First-principles data

## Li4CaMg2Si2N6 (C2/m)
PBEsol ΔSCF, scaled to measurement results
estimated E$_{abs}$ (Ce³⁺, lowest 4f→5d): 1.91 eV

## AlLaI$_6$ (P$\bar{1}$)
r2SCAN+U ΔSCF, scaled to measurement results
estimated E$_{abs}$ (Ce³⁺, lowest 4f→5d): 3.19 eV